Calculated properties

According to PET-OMAD-S (machine-learned potential), A7 antimony (under 6 GPa) has a cell volume per atom of 26.6 Å³ per atom. In the lab, Sb (R-3m) at ambient pressure shows a volume of 30.21 Å³/atom (299 K, diffraction). At the GFN1-xTB (tight binding) level, ordered Si0.5Ge0.5 (Imm2) shows a G_VRH of 38.46 GPa and an E_VRH of 98.84 GPa. According to PET-OMAD-S (machine-learned potential), HfGeCSi (P3m1) has an elastic stiffness constant C44 of 44.20 GPa, a νH of 0.312, a polycrystalline longitudinal sound velocity of 4.968 km s⁻¹, a transverse acoustic velocity vT in polycrystalline form of 2.599 km s⁻¹ and a θD from elastic constants of 331.9 K. According to PBEsol, AgLiF4 (P21/c) (uniaxial strain ∥ [100]: +4.5%, transverse dimensions constant) (remark: doubtful) has an electron band mass of 3.77 mₑ.